First-principles data

Calculations on ε-TiH2 in I4/mmm with DFT (LDA) (remark: doubtful) yield a Fermi velocity averaged over the Fermi surface of 2.239 10⁵ m/s.
Calculations on CsCl-type TiOs with DFT-PBE (remark: doubtful) yield a Fermi velocity averaged over the Fermi surface of 6.354 10⁵ m/s.
Calculations on fcc Ca in Fm-3m (at 3 GPa) with DFT (LDA) yield a Fermi velocity averaged over the Fermi surface of 2.691 10⁵ m/s.
With WC, we obtain for TiAl3 in P4/mmm (in the unit cell of CoAl3) (remark: doubtful) a Fermi velocity averaged over the Fermi surface of 3.700 10⁵ m/s.
Calculations on L12 Ag3Mg in Pm-3m with DFT-r2SCAN yield a Fermi velocity averaged over the Fermi surface of 13.47 10⁵ m/s, a directionally averaged bare plasma frequency of 8.980 eV and a ρ0λ averaged over transport directions of 8.594 10⁻¹⁶ Ω m².
Calculations on hcp Rb in P63/mmc with DFT-PBE (remark: doubtful) yield a Fermi velocity averaged over the Fermi surface of 7.908 10⁵ m/s.
Calculations on L12 ZrAl3 in Pm-3m with DFT-PBEsol (remark: doubtful) yield a Fermi velocity averaged over the Fermi surface of 7.168 10⁵ m/s.
Calculations on hcp Mg in P63/mmc (at 2 GPa) with DFT (LDA) yield a Fermi velocity averaged over the Fermi surface of 10.70 10⁵ m/s.
With rev-vdW-DF2, we obtain for hexagonal close-packed Re (under 7.5 GPa pressure) (remark: doubtful) a Fermi velocity averaged over the Fermi surface of 5.170 10⁵ m/s.
Calculations on AuPd2In in P-3m1 (in the unit cell of AuAg2In) with DFT-PBEsol (remark: doubtful) yield a Fermi velocity averaged over the Fermi surface of 5.601 10⁵ m/s.
Calculations on L12 LaPd3 with DFT-PBE yield a Fermi velocity averaged over the Fermi surface of 7.220 10⁵ m/s.
With DFT-PBEsol, we obtain for breithauptite (NiSb) in P63/mmc (remark: doubtful) a Fermi velocity averaged over the Fermi surface of 6.133 10⁵ m/s.
With WC, we obtain for L12 ScGa3 in Pm-3m (remark: doubtful) a Fermi velocity averaged over the Fermi surface of 6.222 10⁵ m/s.
Calculations on WNbMo2 in Fm-3m (in the unit cell of TaNbMo2) with DFT-r2SCAN yield a Fermi velocity averaged over the Fermi surface of 7.120 10⁵ m/s, a directionally averaged bare plasma frequency of 7.375 eV and a ρ0λ averaged over transport directions of 7.745 10⁻¹⁶ Ω m².
Calculations on AuCu3-type ScIn3 with DFT-PBE (remark: doubtful) yield a Fermi velocity averaged over the Fermi surface of 6.140 10⁵ m/s.
Calculations on cubic ReO3 in Pm-3m (-0.75% uniaxial strain along [110]) with DFT-PBEsol yield a Fermi velocity averaged over the Fermi surface of 8.748 10⁵ m/s, a directionally averaged bare plasma frequency of 5.850 eV, a ρ0λ averaged over transport directions of 12.86 10⁻¹⁶ Ω m², an energy difference ΔE with respect to the unstrained lattice of 0.517 meV atom⁻¹ and a uniaxial normal stress (compression negative) of -1.746 GPa. Experimentally, unstrained ReO3 (Pm-3m) has a plasma energy of 5.5 eV.
Calculations on AgAl3 in Cmmm (in the unit cell of CuAl3) with DFT-PBE (remark: doubtful) yield a Fermi velocity averaged over the Fermi surface of 10.26 10⁵ m/s.
With PBE+D3(BJ), we obtain for rock-salt ZnSe a Fermi velocity averaged over the Fermi surface of 4.880 10⁵ m/s.
With DFT-PBEsol, we obtain for AlPt in Pm-3m (in the unit cell of ScPt) (remark: doubtful) a Fermi velocity averaged over the Fermi surface of 9.652 10⁵ m/s.
With DFT-PBEsol, we obtain for L10 NiCu a Fermi velocity averaged over the Fermi surface of 2.899 10⁵ m/s, a directionally averaged bare plasma frequency of 5.862 eV, a Drude plasma frequency for light polarized in the basal plane of 6.106 eV, a Drude plasma frequency for light polarized along c of 5.338 eV, a ρ0λ averaged over transport directions of 6.492 10⁻¹⁶ Ω m² and a bulk resistivity × MFP, basal plane of 5.797 10⁻¹⁶ Ω m².
Calculations on B2 PdCu in Pm-3m with DFT-r2SCAN yield a Fermi velocity averaged over the Fermi surface of 4.318 10⁵ m/s, a directionally averaged bare plasma frequency of 5.968 eV and a ρ0λ averaged over transport directions of 9.934 10⁻¹⁶ Ω m².
Calculations on L11 PtCu in R-3m ((0001) biaxial strain, ε = +2%) with DFT-r2SCAN yield a Fermi velocity averaged over the Fermi surface of 7.228 10⁵ m/s, a directionally averaged bare plasma frequency of 6.821 eV, a Drude plasma frequency for light polarized in the basal plane of 7.663 eV, a Drude plasma frequency for light polarized along c of 4.706 eV, a ρ0λ averaged over transport directions of 8.682 10⁻¹⁶ Ω m² and a bulk resistivity × MFP, basal plane of 6.875 10⁻¹⁶ Ω m².
With optB86b-vdW, we obtain for Cu3Au-type PdCu3 ((001) biaxial strain, ε = +1.6%) (remark: doubtful) a Fermi velocity averaged over the Fermi surface of 7.003 10⁵ m/s.
With DFT-PBEsol, we obtain for hcp Zn in P63/mmc (remark: doubtful) a Fermi velocity averaged over the Fermi surface of 14.91 10⁵ m/s.